Simulation summary

Experimentally, ZrSiO4 (I41/a) has a highest zone-centre phonon of 887 cm⁻¹ (298 K, Raman). Within rigid-ion Morse (force field), reidite (zirconium silicate) [I4$_1$/a] (remark: without LO-TO splitting) is found to have a highest zone-center phonon of 919 cm-1.
Within revTPSS, B$_5$N$_3$PAs [Imm2] (under biaxial strain of +3% in the (100) plane) (remark: doubtful: the gap is so narrow that the bands may be crossed or inverted) is found to have a calculated smallest direct gap of 0.209 eV.
Within r²SCAN, LuScB$_2$O$_6$ [R$\bar{3}$] is found to have a volume of 10.7 Å³/atom.
Within LDA, TaAl4 [I4/m] is found to have a volume of 15.7 Å³/atom.